First-principles data

| Crystal | Space group | Case | Method | Computed energy gap [eV] | experimental value |
|---|---|---|---|---|---|
| baddeleyite (zirconium dioxide) | - | (010) surface plane, 7.8 Å thick film | vdW-DF-cx | 2.30 | bulk ZrO2 (P21/c): band gap 5.5 eV |
| L12 PtAu3 | - | - | DFT-PBE | 0.00 | - |
| PtPdGeSi | P21/m | (010) surface, 3.6 Å film | DFT-PBEsol | 0.00 | - |
| GeBiSbTe4 | R3m, no. 160 | 2D sheet, 1L | r2SCAN+rVV10 | 0.96 | bulk GeBiSbTe4 (trigonal, R-3m): band gap 0.2 eV |
| cadmium tin oxide (CdSn5O6) | Pmm2, no. 25 | 2D sheet, N = 2 layers | DFT (r2SCAN) | 0.44 | - |
| ordered InBr0.5I0.5 | Amm2, no. 38 | 2D sheet, N = 3 layers | HSE06@PBE | 1.71 | - |
| beta-tin nitride | - | - | HSE06@PBE | 1.36 | Sn3N4 (γ, spinel, Fd-3m): band gap 1.6 eV (direct, approximate) |
| InSbSeTe2 | R3m, no. 160 | 2D sheet, 1L | revPBE+D3(BJ) | 0.57 | - |
| orthorhombic barium iodide | Pnma, no. 62 | (001) surface plane, 5.4 Å thick film | DFT-PBE | 4.18 | - |
| ZrSiN2F2 | - | (010) film, about 7 Å thick (on the ordered crystal's own axes), with Cl for the outermost F | PW91 | 2.78 | - |
| Ta2O5 | Pbam | - | DFT-PBEsol | 2.93 | Ta2O5 (Amm2): band gap 4.0 eV (powder, diffuse reflectance) |
| MgO (magnesium oxide) | - | (001) surface plane, 12.6 Å thick film | DFT-PBE | 3.71 | bulk MgO (Fm-3m): band gap 7.6 eV |